{"compound": "NiSi2", "space_group": "Fm-3m", "system": "+2% uniaxial strain along [111], other dimensions held", "method": "LDA", "density of states within about 0.2 eV of the Fermi level [states/eV per atom]": 0.293, "mean Fermi velocity [10⁵ m/s]": 6.715, "energy relative to the unstrained cell [meV/atom]": 4.623, "uniaxial stress, positive in tension [GPa]": 5.450}
{"compound": "Pb3SiGe4", "space_group": "No. 156", "system": "-0.75% uniaxial strain along [1-100]", "method": "PBE+rVV10L", "density of states within about 0.2 eV of the Fermi level [states/eV per atom]": 0.159}
{"compound": "HfZrNb2N4 (hafnium zirconium niobium nitride)", "space_group": "No. 10", "system": "-0.8% biaxial strain in the (001) plane", "method": "GGA-PBEsol", "density of states within about 0.2 eV of the Fermi level [states/eV per atom]": 0.345, "energy relative to the unstrained cell [meV/atom]": 2.219, "mean in-plane stress, positive in tension [GPa]": -3.812}
{"compound": "Mn3SnC", "space_group": "Pm-3m", "method": "r²SCAN", "density of states within about 0.2 eV of the Fermi level [states/eV per atom]": 0.578, "spin polarisation near the Fermi level [%]": -16.12, "largest spin moment on one atom [μB]": 3.600, "lab value": "ordered moment 2.4 μB (cubic antiperovskite, powder, for Mn, neutron diffraction)"}